Calculations on GeSi$_{7}$Sn$_{6}$ (Imm2) (at 2 gigapascals) with r2SCAN yield a longest Ge–neighbour distance in the first coordination sphere of 2.594 Å and a volume change of -2.816 %.
With HSE06, we obtain for C$_{2}$NiO$_{6}$Pb (R$\bar{3}$m) (at 5 gigapascals) a unit-cell edge length a of 4.903 Å, a c lattice constant of 15.97 Å, a theoretical density of 5.785 g/cm^3, a mean NN distance of 1.504 Å, a minimum first-shell distance around C of 1.276 Å and a longest C–neighbour distance in the first coordination sphere of 1.276 Å.
With SevenNet-0+D3(BJ) (machine-learned potential), we obtain for KZnCoH6 (P312) (on the lattice of RbZnCoH6) (remark: doubtful: it relaxed to a cell whose proportions differ from the given one's by over 8%) a G$_{VRH}$ of 18.67 GPa, a modulus of elasticity (Hill average) of 48.03 GPa, an elastic constant C$_{11}$ of 87.55 GPa, an elastic constant C$_{12}$ of 41.92 GPa, an elastic constant C$_{13}$ of 9.75 GPa and an elastic constant C$_{33}$ of 57.65 GPa.
Calculations on Ti2TaV3C4 (P-3m1) with PBEsol (remark: doubtful: the cell is unstable against strain in DFT) yield an elastic constant C$_{11}$ of 391.8 GPa, an elastic constant C$_{12}$ of 72.16 GPa, an elastic constant C$_{13}$ of 106.3 GPa, an elastic constant C$_{33}$ of 355.3 GPa and an elastic constant C$_{44}$ of -197.0 GPa.
Calculations on C$_{13}$H$_{12}$N$_{2}$O$_{2}$ (P$\bar{1}$) (at 1 gigapascals) with LDA yield a theoretical E$_{g}$ (direct) of 2.091 eV.
With HSE06, we obtain for pyrochlore Bi$_{2}$O$_{7}$Sn$_{2}$ (Fd$\bar{3}$m) (+2% [110] uniaxial strain) an absorption edge at α = 10 μm⁻¹ of 4.665 eV, a R at 589 nm of 15.43 %, a refractive index at 589 nm of 2.294, a 589 nm extinction coefficient of 0.000, a refractive index at 193 nm of 2.686 and a 193 nm extinction coefficient of 1.427.
Calculations on HgPbSe$_{3}$Sn (P2$_{1}$/m) with r2SCAN yield an average electron effective mass of 0.24 m0.
Calculations on C$_{8}$H$_{6}$N$_{2}$S$_{6}$ (P2$_{1}$/c) (at 0.5 gigapascals) with PET-OMat-S+D3(BJ) (machine-learned potential) yield a lowest zone-center optical phonon frequency (negative if imaginary) of -47.58 cm^-1.
With GLLB-SC, we obtain for BeSe$_{2}$TeZn$_{2}$ (P3m1) a reciprocal of the direction-averaged inverse hole effective mass of 0.328 m0.
Calculations on Al$_{3}$In$_{4}$N$_{4}$P$_{3}$ (Imm2) with rev-vdW-DF2 yield an average volume per atom of 17 Å³ per atom.
With WC, we obtain for AuPdSn$_{4}$ (P4/mmm) an average volume per atom of 24 Å³ per atom.
With r2SCAN+D3(BJ), we obtain for AsCl$_{2}$FO (P2$_{1}$/c) a theoretical band-gap energy of 3.7 eV.
When Hf3N4 (I-43d) is measured, the volume is 10.75 Å³/atom (diffraction). With HSEsol+SOC, we obtain for Hf3N4 (Pnma) an average volume per atom of 12 Å³ per atom.
With PBEsol, we obtain for spinel Ge$_{2}$N$_{4}$Si a lowest zone-center optical phonon frequency (negative if imaginary) of 142.9 cm^-1, an average ε$_{∞}$ of 6.316, a static refractive index n(0) averaged over directions of 2.513 and a linear birefringence (e-ray index minus o-ray index) of 0.000.
With PET-OMat-S (machine-learned potential), we obtain for Co$_{2}$Ga$_{2}$IrMn$_{2}$Pd (P$\bar{4}$m2) (+1.2% equibiaxial strain in (001)) an E$_{strain}$ of 2.088 meV atom⁻¹ and a mean biaxial stress (tension positive) of 2.165 GPa.
With r2SCAN, we obtain for Au$_{3}$Mo (I4/mmm) (remark: doubtful) a c lattice constant of 7.765 Å.
With HSE12, we obtain for AsHfSbTi (P3m1) (P3m1 site ordering, fraction of unlike pairs = 38%) a density of states within about 0.4 eV of the Fermi energy of 0.310 states/eV per atom.
With SevenNet-l3i5 (machine-learned potential), we obtain for YAlO2S (P4mm) an average volume per atom of 15 Å³ per atom.
With MACE-MPA-0 (machine-learned potential), we obtain for Al$_{7}$CoCu$_{4}$ (Cmm2) an E$_{f}$ of -0.1 eV atom⁻¹.
Calculations on C$_{16}$H$_{4}$F$_{10}$N$_{4}$ (P$\bar{1}$) (at 2 gigapascals) with HSE06+D3(BJ) yield a theoretical E$_{g}$ (direct) of 3.310 eV.
With HISS, we obtain for Cr2InTaO6 (R3) a net spin moment of 0.2 μB/atom.
With HSE06, we obtain for NaBa2O6I (Fm-3m) an average volume per atom of 14 Å³ per atom.
With PBEsol0, we obtain for NaRb$_{3}$S$_{2}$ (P$\bar{4}$m2) a theoretical band-gap energy of 3.4 eV.
Measurements on unstrained Pd2Si (Fe2P type (C22), P-62m) find a = 6.497 Å (Pd-rich limit). Measurements on unstrained Pd2Si (P-62m) find a density of 9.59 g/cm³. With r2SCAN, we obtain for Pd2Si (P-62m) (-1.5% uniaxial strain along [11-20]) a unit-cell edge length a of 6.473 Å, a c lattice constant of 3.530 Å, a theoretical density of 9.467 g/cm^3, a mean NN distance of 2.446 Å, a minimum first-shell distance around Pd of 2.389 Å and a longest Pd–neighbour distance in the first coordination sphere of 2.856 Å.